DFT results

According to DFT-PBEsol, AuInGeO4 in I-4 has a volume per atom of 15.1 Å³ per atom.
According to DFT-PBEsol, chromium monoxide in P4₂/mmc (remark: not the ground state) has a volume per atom of 11.2 Å³ per atom.
According to r2SCAN+D3(BJ)-ATM, Ca₄Po₃Te in Pm3̄m (+3.6% biaxial strain parallel to (001)) has a volume per atom of 35.8 Å³ per atom.
According to DFT-PBEsol, Re3N in P-6m2 has a volume per atom of 12.1 Å³ per atom.
At the DFT-r2SCAN level, Pb₂CdSnTe₄ in P2/m shows a volume per atom of 32.4 Å³ per atom.
According to DFT-r2SCAN, ordered HgSe₀.₁₂₅Te₀.₈₇₅ in P4̄2m has a volume per atom of 34.7 Å³ per atom.
At the DFT-r2SCAN level, Ta₅VC₃ in P3m1 shows a volume per atom of 13.3 Å³ per atom.
According to DFT-PBEsol, Al₂BPAs₂ in P3m1 (-1% biaxial strain parallel to (0001)) has a volume per atom of 18.7 Å³ per atom.
At the DFT-r2SCAN level, ordered CaS₀.₈Se₀.₂ in C2/m shows a volume per atom of 23.7 Å³ per atom.
At the rVV10 level, 1T-vanadium ditelluride in P3̄m1 shows a volume per atom of 26.6 Å³ per atom. In the lab, VTe2 (C2/m) shows a volume of 24.47 Å³/atom (diffraction).
According to DFT (LDA), MgYInSiO₆ in R3 has a volume per atom of 9.9 Å³ per atom.
At the DFT-r2SCAN level, RaCaSeTe in R3m shows a volume per atom of 36.1 Å³ per atom.
According to GFN1-xTB (tight binding), In₂Ga₂AlP₅ in Imm2 has a volume per atom of 23.4 Å³ per atom.
At the r2SCAN+rVV10 level, Ba₆SrCa₂Zn₃ in Cmm2 shows a volume per atom of 43.0 Å³ per atom.
At the DFT-PBEsol level, CGe₂Pb₄Si in I4̄2m shows a volume per atom of 27.4 Å³ per atom.
At the DFT-PBEsol level, Ga₃AlN₂Sb₂ in P3m1 (remark: doubtful: it relaxed to a cell whose proportions differ from the given one's by over 8%) shows a volume per atom of 17.3 Å³ per atom.
According to DFT-r2SCAN, Ba₂SrLa₃Ca₆ in I4mm has a volume per atom of 46.0 Å³ per atom.
According to DFT-PBEsol, Ta2WNb2C5 in P3m1 has a volume per atom of 11.1 Å³ per atom.
According to r2SCAN+D3(BJ)-ATM, cubic perovskite KTO has a volume per atom of 12.6 Å³ per atom. As measured, it has a volume of 12.69 Å³/atom (298 K, diffraction).
According to DFT-PBEsol, A15 Mo3Pt in Pm-3n has a volume per atom of 15.2 Å³ per atom. As measured, it has a volume of 15.50 Å³/atom (diffraction).
According to DFT-PBEsol, RhSn2 in Fm-3m (+2% biaxial strain in the (001) plane) has a volume per atom of 21.4 Å³ per atom. In the lab, unstrained RhSn2 (I4/mcm) shows a volume of 19.25 Å³/atom (diffraction).
At the mBEEF level, Cu5Si in P-62m (-3% uniaxial strain along [11-20]) shows a volume per atom of 11.4 Å³ per atom.
At the HISS level, Ag₄Al₃ in Immm shows a volume per atom of 16.6 Å³ per atom.
At the DFT-HSE06 level, D019 Mn₃Ge (-2.25% [0001] uniaxial strain) shows a volume per atom of 16.3 Å³ per atom.